Calculated properties

## Mn3CuN (P-4m2)
AM05 results
net magnetization: 0.00 μ_B/atom

## Ga2SeS, freestanding sheet
WC results
remark: doubtful
valence band maximum below the vacuum level: 6.16 eV

## TiHfPb2O6 (P4mm, #99)
PBEsol results
static dielectric constant κ: 151.0

## rock-salt TiN (Fm-3m)
RPBE results
C44: 155.0 GPa
Poisson's ratio (Voigt–Reuss–Hill average): 0.230
longitudinal acoustic velocity (polycrystalline average): 9.738 km/s
transverse elastic wave velocity in the polycrystal: 5.768 km/s
Debye temperature from elastic constants: 888.9 K
observed: C44 = 163 GPa (cubic), Poisson's ratio = 0.22 (ceramic), longitudinal speed of sound = 9.4 km/s (Brillouin scattering), transverse speed of sound = 5.72 km/s (Brillouin scattering), Debye temperature = 650 K

## PtSe, sheet, on the lattice of PtTe
PBEsol results
lowest q = 0 optical phonon frequency ν_opt (minus sign if imaginary): 102.6 cm-1

## Cd4MgTe5 (Imm2, #44), +1.2% (010) biaxial strain
PBE results
atomic volume: 36.4 Å³ per atom

## WPI (P-6m2, #187)
PBEsol results
DOS at the Fermi level: 0.484 states/eV per atom

## wurtzite MgTe
PBEsol results
remark: without LO-TO splitting
highest-frequency Γ mode without LO–TO splitting: 262 cm-1

## LiSiNO (Pca21), -3.6% uniaxial strain along [010]
PET-OMAD-S (machine-learned potential) results
atomic volume: 9.6 Å³ per atom

## HfSrO3 (P4/mbm, #127), -4.5% (110) biaxial strain
PBEsol results
ε⊥ (normal to the (110) plane): 2.689 %

## AlScN2 (Cm, #8), under biaxial strain of -1.5% in the (010) plane, other dimensions fixed
r²SCAN results
reciprocal of the direction-averaged inverse hole effective mass: 2.626 m₀

## HfSTe (F-43m)
PBE results
calculated density: 6.623 g/cc
average distance from each atom to its closest neighbor: 2.672 Å
lattice parameter a: 11.07 Å
average nearest-neighbor distance at the 3-coordinate Hf site: 2.554 Å

## PtCu (I41/amd)
PBE results
atomic volume: 14.0 Å³ per atom

## ZrPbO3 (Amm2, #38), -0.5% (010) biaxial strain
LDA results
strain-induced change in total energy: 0.509 meV/atom
average in-plane stress (tensile positive): -1.163 GPa

## rock salt PbSe (Fm-3m, #225), +0.8% (110) biaxial strain
PET-OMat-S (machine-learned potential) results
atomic volume: 30.3 Å³ per atom
observed: unstrained PbSe (Fm-3m): volume = 28.67 Å³/atom (298 K, diffraction)

## PbO (P63mc)
vdW-DF-cx results
remark: doubtful: it relaxed to a cell whose proportions differ from the given one's by over 8%
calculated band gap: 1.40 eV
observed: PbO (phase not stated): band gap = 2.8 eV